We ran HSE06 on tetragonal Lu2Ge2O7 and found that its theoretical min. direct gap is 5.65 eV and its theoretical fundamental gap including spin–orbit effects is 5.64 eV. When triclinic Ba5Mo4SbO8F21 (space group P1) is calculated with HSE06, the theoretical min. direct gap is 3.71 eV and the theoretical fundamental gap including spin–orbit effects is 3.67 eV. Experiment gives InS (Pnnm) a smallest direct gap of 2.45 eV (single crystal, 290 K, electroreflectance). When tetragonal InS (space group I4/mcm) is calculated with HSE06, the theoretical min. direct gap is 0.57 eV. In the lab, WMoS4 (alloy, P63/mmc) shows a smallest direct gap of 1.92 eV (80 K, reflectance) and a band gap of 1.4 eV (photoluminescence at ambient conditions). We ran HSE06 on orthorhombic WMoS4 (space group Amm2) and found that its theoretical min. direct gap is 1.47 eV and its theoretical fundamental gap including spin–orbit effects is 1.45 eV.